Calculated properties

r²SCAN+rVV10 predicts that EuTe (Fm-3m) has a mean atomic volume of 34 Å³/atom. In the lab, EuTe (Fm-3m) shows a volume of 35.68 Å³/atom (diffraction).
r2SCAN gives VHI (P63/mmc) (remark: doubtful: it includes the strain energy of another functional's geometry) a heat of formation of -0.1 eV per atom.
PBEsol predicts that tungsten monosulfide (P-6m2) has a mean atomic volume of 14 Å³/atom.
r2SCAN gives ScLiAg2Cl6 (Fm-3m) an a of 9.719 Å, a density of 3.475 g/cc, an average nearest-neighbor distance of 2.622 Å, a smallest first-neighbour distance of scandium of 2.446 Å and a longest Sc–X distance (X = first-shell neighbor) of 2.446 Å.
HSE06@PBE gives a sheet of SnBiSbTe4 (+3% uniaxial strain in its plane, at right angles to a shortest lattice vector) a calculated energy band gap of 0.8 eV.
PBE+D3 predicts that Al4N3P (P3m1) has a calculated energy band gap of 0.0 eV.
r2SCAN predicts that Mo2Zr Laves phase (+0.8% (001) biaxial strain) has a mean atomic volume of 18 Å³/atom. Experiment gives unstrained Mo2Zr (Fd-3m) a volume of 18.15 Å³/atom (diffraction).
PBE gives a sheet of NbWS4 a density of states within about 0.2 eV of the Fermi energy of 0.443 states/eV per atom.
r2SCAN gives NbRe (Cmmm) a density of states within about 0.2 eV of the Fermi energy of 0.526 states/eV per atom and an average Fermi velocity of 7.374 10⁵ m/s.
PBE+D3(BJ) gives ZnSnCd2O4 (Amm2) (pressurized to 6 GPa) (remark: doubtful) an a of 4.337 Å, a b of 6.920 Å, a c lattice constant of 6.964 Å, a longest O–X distance (X = first-shell neighbor) of 2.314 Å and a dilatation ΔV/V of -5.815 %.
rev-vdW-DF2 predicts that FeNbTe4 (P2/m) (at 3 GPa) has a density of states within about 0.2 eV of the Fermi energy of 0.572 states/eV per atom, a DOS spin polarization near E_F of -11.86 % and a maximum spin magnetic moment on a single atom of 0.639 Bohr magnetons.
PBE predicts that Au2ClBr (I41md) (-3.6% (001) biaxial strain) has an a of 7.056 Å, a c lattice constant of 9.337 Å, a density of 7.277 g/cc, an average nearest-neighbor distance of 2.356 Å, a smallest first-neighbour distance of bromine of 2.437 Å and a longest Br–X distance (X = first-shell neighbor) of 2.437 Å.
PBEsol predicts that Al3NiPtMo (Amm2) has a mean atomic volume of 14 Å³/atom.
PET-OMat-S (machine-learned potential) gives Cd4SSeTe2 (Pm) (+3% (001) biaxial strain) (remark: without LO-TO splitting) a top zone-centre optical mode of 226 1/cm.
SevenNet-l3i5 (machine-learned potential) predicts that CoF2 (P42/mnm) (+0.8% biaxial strain in the (001) plane) has a strain energy E_s of 0.570 meV per atom and an average in-plane stress (tensile positive) of 0.928 GPa.
PBEsol gives BiNbLi2O6 (R-3) (+2.4% equibiaxial strain in (0001), other strain components zero) an average nearest-neighbor distance of 2.013 Å, a smallest first-neighbour distance of lithium of 2.025 Å and a longest Li–X distance (X = first-shell neighbor) of 2.025 Å.
rigid-ion Morse (force field) gives γ-magnesium orthosilicate (-3% (001) biaxial strain) a mean atomic volume of 9 Å³/atom. In the lab, unstrained Mg2SiO4 (Fd-3m) shows a volume of 9.36 Å³/atom (diffraction).
PBE gives barium antimonate (P-31m) (+2.4% (0001) biaxial strain) (remark: without LO-TO splitting) a top zone-centre optical mode of 605 1/cm.
LDA predicts that hexagonal molybdenum phosphide (-2.25% (0001) biaxial strain) has a mean atomic volume of 14 Å³/atom. As measured, unstrained MoP (P-6m2) has a volume of 14.35 Å³/atom (diffraction).
LDA gives a 2D sheet of lead iodide a CBM depth below vacuum of 4.0 eV.
PBE gives Ho2Co3Si5 (Ibam) an a of 9.488 Å, a b of 11.28 Å and a c lattice constant of 5.508 Å.
PBEsol predicts that GaAgSeTe (P3m1) (-2.4% [0001] uniaxial strain) has an a of 3.878 Å, a c lattice constant of 6.711 Å, a density of 7.298 g/cc, an average nearest-neighbor distance of 2.752 Å, a smallest first-neighbour distance of silver of 2.786 Å and a longest Ag–X distance (X = first-shell neighbor) of 3.135 Å.
PBEsol gives ZnCdTe2 (P3m1) (-1.5% (0001) biaxial strain) a lowest optical phonon frequency at Γ (imaginary shown as negative) of 31.64 1/cm.
PBE predicts that a 2D sheet of MoSSe (remark: doubtful) has a CBM depth below vacuum of 4.5 eV.